Calculated properties

crystal	symmetry	experiment	theory	remark	result
CTGS (Ca₃Ga₃TaSi₂O₁₄)	-	volume 12.34 Å³/atom (293 K, diffraction)	r2SCAN meta-GGA	-	average volume per atom 12.3 Å^3/atom
pyrite-type NiAs₂	-	-	r2SCAN meta-GGA	-	magnetic moment per atom 0.00 μ_B/atom
P4 Sc5 Se1	I4/m, tetragonal	-	r2SCAN meta-GGA	-	shear modulus G 71 GPa; elastic modulus (E) 173 GPa
(101)-oriented double perovskite Sr₂CuTeO₆ surface	-	-	r2SCAN meta-GGA	perhaps lowered by a distortion	surface energy per unit area 1.34 J m⁻²